{"formula": "CsMn2P2", "sg": "I4/mmm", "xc": "LDA", "N(E) within ~0.2 eV of EF [states/eV per atom]": 0.653, "spin polarisation in the vicinity of the Fermi level [%]": -66.29, "largest atomic spin magnetic moment [Bohr magnetons]": 2.040, "measured": "ordered moment 2.94 μB (for Mn, 3.5 K, neutron powder diffraction)"}
{"formula": "(1 0 0) Ga₂Ta₃ surface", "sg": "P4/mbm", "case": "3.4 Å thick film", "xc": "optB88-vdW", "N(E) within ~0.2 eV of EF [states/eV per atom]": 1.010}